LiNaH$_2$S$_2$ (C2), Na$_{Li}^{0}$ defect, 24-atom cell
functional: HSE06
calculated width of the largest electronic gap close to E$_F$: 4.465 eV
calculated energy gap between occupied and unoccupied states: 4.465 eV

SnCdAsSb (I2$_1$2$_1$2$_1$), P$_{Sb}$ defect, 25% P
functional: HSEsol
calculated width of the largest electronic gap close to E$_F$: 0.218 eV
calculated energy gap between occupied and unoccupied states: 0.218 eV

InSbSe, Pb$_{Sb}$ defect (site 2 of 2) in a sheet, 1 in 12
functional: HSEsol
calculated width of the largest electronic gap close to E$_F$: 1.081 eV
calculated energy gap between occupied and unoccupied states: 0.585 eV
net μ$_{spin}$ per cell: 1 μB
largest atomic spin magnetic moment: 0.150 μB

tetragonal SiS$_2$, Rh$_{Si}$ defect, 1 in 8
functional: MVS
calculated width of the largest electronic gap close to E$_F$: 1.813 eV
calculated energy gap between occupied and unoccupied states: 0.000 eV

RbC$_3$O$_3$ (C2/m), V$_{O}^{0}$ defect (site 2 of 2), 28-atom cell
functional: r2SCAN
calculated width of the largest electronic gap close to E$_F$: 2.564 eV
calculated energy gap between occupied and unoccupied states: 0.721 eV

YLuGe2O7 (C2), H substituting for O (site 3 of 4), 1 in 21
functional: PBE0
calculated width of the largest electronic gap close to E$_F$: 3.228 eV
calculated energy gap between occupied and unoccupied states: 1.905 eV
net μ$_{spin}$ per cell: 1 μB
largest atomic spin magnetic moment: 0.094 μB

Ag$_2$Rb$_4$As$_2$SeS$_7$ (P1), close pair
functional: HSE06
calculated width of the largest electronic gap close to E$_F$: 2.431 eV
calculated energy gap between occupied and unoccupied states: 2.431 eV
pair interaction energy E$_{int}$ (negative values indicate attraction): 0.004 eV

AuBa$_2$O$_2$Cl (R-3m), I$_{Cl}$ defect, 1 in 7
functional: r2SCAN
calculated width of the largest electronic gap close to E$_F$: 2.613 eV
calculated energy gap between occupied and unoccupied states: 2.613 eV

MgCaP$_2$Se$_6$, Mg$_{P}^{0}$ defect in a sheet, 30-atom cell
functional: r2SCAN
remark: doubtful: the moment doesn't fit the electron count, so bands are partly filled on this k-mesh
calculated width of the largest electronic gap close to E$_F$: 1.762 eV
calculated energy gap between occupied and unoccupied states: 0.000 eV

ZnCd$_3$S$_2$Se$_2$ (Cmm2), P$_{Se}$ defect, 1 in 8
functional: HSE06
calculated width of the largest electronic gap close to E$_F$: 1.652 eV

Ta$_2$ZnSO$_5$ (Amm2), close pair
functional: HSE06
calculated width of the largest electronic gap close to E$_F$: 2.299 eV
calculated energy gap between occupied and unoccupied states: 2.299 eV
pair interaction energy E$_{int}$ (negative values indicate attraction): -0.873 eV

Al$_3$In$_2$N$_5$ (I-4m2), C$_{N}$ defect (site 3 of 3), 1 in 25
functional: AM05
remark: doubtful
calculated width of the largest electronic gap close to E$_F$: 0.931 eV

RbCl3 (P-1), Br substituting for Cl (site 2 of 3), 1 in 18
functional: optB86b-vdW
calculated width of the largest electronic gap close to E$_F$: 2.551 eV
calculated energy gap between occupied and unoccupied states: 2.551 eV

HfZr2S4Se2 (P-3m1)
functional: DD-r²SCANH
calculated width of the largest electronic gap close to E$_F$: 1.417 eV
calculated energy gap between occupied and unoccupied states: 1.417 eV

CdHgZnS3 (P21), Sn substituting for Hg, 1 in 6
functional: PBEsol
calculated width of the largest electronic gap close to E$_F$: 0.398 eV
calculated energy gap between occupied and unoccupied states: 0.398 eV

SnTl$_2$HgI$_4$ (C2/m)
functional: LAK
calculated width of the largest electronic gap close to E$_F$: 1.827 eV
calculated energy gap between occupied and unoccupied states: 1.827 eV

antifluorite Mg$_2$Si
functional: LAK
calculated width of the largest electronic gap close to E$_F$: 0.840 eV
calculated energy gap between occupied and unoccupied states: 0.840 eV
expt.: band gap = 0.77 eV (cubic)

chalcopyrite AlCuTe$_2$, Ir$_{Cu}$ defect, 1 in 8
functional: MS-B86bl
calculated width of the largest electronic gap close to E$_F$: 0.795 eV
calculated energy gap between occupied and unoccupied states: 0.000 eV
expt.: undoped AlCuTe2 (I-42d): band gap = 2.06 eV

BN (P-6m2)
functional: HSE06
calculated width of the largest electronic gap close to E$_F$: 5.679 eV
calculated energy gap between occupied and unoccupied states: 5.679 eV
expt.: optical gap = 6.04 eV (deep-UV cryogenic micro-photoluminescence of the exciton)

Si$_5$Ge$_4$Sn (Cm), Sn$_{Ge}^{0}$ defect (next to 2 Ge, 1 Si and 1 Sn), 30-atom cell
functional: LC-ωPBE
calculated width of the largest electronic gap close to E$_F$: 4.705 eV
calculated energy gap between occupied and unoccupied states: 4.705 eV

Hf2SnS5Se (P3m1)
functional: mBEEF
calculated width of the largest electronic gap close to E$_F$: 0.951 eV
calculated energy gap between occupied and unoccupied states: 0.951 eV

TiHf$_4$S$_{10}$ (P-3m1)
functional: LC-ωPBE
calculated width of the largest electronic gap close to E$_F$: 5.739 eV
calculated energy gap between occupied and unoccupied states: 5.739 eV

V$_3$BaO$_8$ (P2$_1$/m), Ga$_{V}$ defect (site 3 of 3), 1 in 12
functional: HSE06
remark: doubtful
calculated width of the largest electronic gap close to E$_F$: 1.644 eV

Ag2ZnSnS4 (I-42m)
functional: r²SCANh
calculated width of the largest electronic gap close to E$_F$: 1.341 eV
calculated energy gap between occupied and unoccupied states: 1.341 eV